Computed values

| Crystal | Space group | System | Method | Volume per atom [Å³/atom] | measured |
|---|---|---|---|---|---|
| rock-salt europium sulfide | - | +0.8% strain applied along the [111] axis | PET-OMat-S (machine-learned potential) | 25.4 | unstrained EuS (Fm-3m): volume 26.58 Å³/atom (diffraction) |
| rock-salt CsF | Fm-3m | at 2 GPa | r²SCAN+rVV10 | 24.9 | CsF (Fm-3m) at ambient pressure: volume 27.11 Å³/atom (diffraction) |
| Ge3Si7 | R3m | +1.6% biaxial strain in the (010) plane | Tersoff (force field) | 21.2 | - |
| BN (boron nitride) | P63/mmc | under biaxial strain of +1.2% in the (0001) plane | optB88-vdW | 9.2 | unstrained BN (P63/mmc): volume 9.04 Å³/atom (diffraction) |
| Cd2SSe | R-3m | - | PBEsol | 21.1 | - |
| PdCu5Sn2 | Pm | -1% strain applied along the [100] axis | SevenNet-0 (machine-learned potential) | 14.8 | - |
| TaNb2TiCo8 | P3m1 | - | PET-OMat-S (machine-learned potential) | 12.5 | - |
| Ga6AlP7 | R3m | +1% uniaxial strain along [11-20] | PET-OMat-S+D3(BJ) (machine-learned potential) | 20.3 | - |